Simulation summary

## tetragonal Li2InBS4 (I-4)
HSE12s+SOC results
computed E_g (direct): 4.153 eV

## rhombohedral Bi2SSe2 (R-3m)
r²SCAN+D4 results
atomic volume: 28.2 Å³/atom

## tetragonal K2MgSnTe4 (I-42m)
HSE06 results
ΔE_f: -0.87 eV per atom

## LaFe2 (Fd-3m)
PBEsol+DMFT results
maximum dynamically screened moment of a d shell in the paramagnetic state: 1.440 Bohr magnetons
largest instantaneous d-shell magnetic moment: 2.210 Bohr magnetons
quasiparticle mass renormalization: 3.055

## monoclinic AgInGa4Te2S2Se4 (P2)
SevenNet-0 (machine-learned potential) results
ΔE_f: -0.51 eV per atom

## tetragonal Ag2Bi2O2SSe (P4mm)
BEEF-vdW results
ΔE_f: -0.67 eV per atom

## BaBO3 (P1), at 4.5 GPa
PBEsol results
remark: without LO-TO splitting
highest Γ-point phonon frequency: 1411 cm^-1

## orthorhombic Nb (Fddd)
AM05 results
electronic density of states near the Fermi level (within about 0.2 eV): 1.116 states/eV per atom
mean magnitude of the group velocity on the Fermi surface: 5.551 10⁵ m/s

## tetragonal HfV2N (P4/nmm), on the lattice of HfTa2N
r2SCAN results
remark: doubtful: two programs disagree under PBEsol
largest local spin magnetic moment μ_spin: 1.905 Bohr magnetons

## Mg5Se2Te3 (I-4m2)
LDA results
direction-averaged optical dielectric constant: 5.377
direction-averaged n(0): 2.319
double refraction (n_e − n_o): 0.004

## monoclinic InGaAl2As2Sb2 (P2)
MACE-MPA-0 (machine-learned potential) results
polycrystalline transverse sound velocity: 2.320 km s⁻¹
θ_D from the mean sound velocity: 253.8 K

## trigonal Ba3Ga3Ge2SbO14 (P321)
HSE06 results
computed E_g (direct): 5.119 eV

## orthorhombic Ti3Zr (Cmmm)
r2SCAN results
ΔE_f: 0.12 eV per atom

## cubic ScAgCd2 (Fm-3m)
PBEsol results
ΔE_f: -0.25 eV per atom

## trigonal TiV3C2 (P3m1)
SevenNet-0 (machine-learned potential) results
remark: without LO-TO splitting
highest Γ-point phonon frequency: 587 cm^-1

## rhombohedral Ga5NP3As (R3m)
PBEsol results
G_VRH: 46.30 GPa
Hill Young's modulus E_H: 118.2 GPa
single-crystal elastic constant C11: 150.0 GPa
single-crystal elastic constant C12: 63.07 GPa
single-crystal elastic constant C13: 45.44 GPa
single-crystal elastic constant C33: 184.3 GPa

## rhombohedral NaSbSe2 (R-3m), -0.75% biaxial strain in the (11-20) plane
r2SCAN results
atomic volume: 25.6 Å³/atom

## monoclinic K2GaBC2 (C2/m)
HSE06 results
computed E_g: 0.00 eV

## hexagonal Cu2SnSb (P-6m2)
HSE06 results
electronic density of states near the Fermi level (within about 0.4 eV): 0.321 states/eV per atom
maximum zone-centre phonon frequency ω_max of the modelled cell: 214.1 cm^-1

## orthorhombic Ta3Ru4Cu (Pmmm)
HSE06 results
lowest optical-branch frequency at the BZ center (negative for an imaginary mode): 84.50 cm^-1

## K2ThAu2Te4 (C2/m)
r²SCAN50 results
computed E_g (direct): 3.163 eV

## tetragonal F (I4/m), at 0.5 GPa
r²SCAN+D3(BJ) results
remark: doubtful
length of lattice vector a: 8.904 Å
c-axis lattice parameter: 2.967 Å
mean nearest-neighbor separation: 1.400 Å
shortest F–X distance (X in the first shell): 1.400 Å
longest F bond length in the first coordination shell: 1.400 Å
relative change in volume ΔV/V_0: -6.964 %

## rhombohedral Ag2PbSnCl6 (R3)
TM results
remark: doubtful: it relaxed to a cell whose proportions differ from the given one's by over 8%
ΔE_f: -0.87 eV per atom

## rhombohedral InGa3P2Sb2 (R3m), +4.5% shear strain between [11-20] and [1-100]
SOGGA results
lowest optical-branch frequency at the BZ center (negative for an imaginary mode): 26.33 cm^-1

## Gd2MnNi2 (Immm)
r2SCAN results
lowest optical-branch frequency at the BZ center (negative for an imaginary mode): 91.31 cm^-1

## orthorhombic Ta3Mo (Immm)
r2SCAN results
atomic volume: 17.4 Å³/atom

## rhombohedral In4GaP3Sb2 (R3m), +1.6% biaxial strain in the (11-20) plane, other dimensions held
PET-OMAD-S (machine-learned potential) results
remark: without LO-TO splitting
highest Γ-point phonon frequency: 300 cm^-1

## Ga5P4Sb (Cm)
LDA results
ΔE_f: -0.34 eV per atom

## CrP4 (Immm)
SCAN+rVV10 results
electronic density of states near the Fermi level (within about 0.4 eV): 0.314 states/eV per atom
spin polarization near E_F: 16.88 %
largest local spin magnetic moment μ_spin: 2.360 Bohr magnetons

## trigonal LaScNi2Al2 (P-3m1)
HISS+SOC results
atomic volume: 18.9 Å³/atom

## tetragonal BeCdSi2P4 (I-4)
HSE06 results
computed E_g: 2.08 eV

## tetragonal InGaN2 (P-4m2)
r2SCAN results
computed E_g (direct): 0.641 eV
experiment: In0.5Ga0.5N (alloy, wurtzite, P63mc): band gap 1.75 eV (film, 295 K, optical absorption)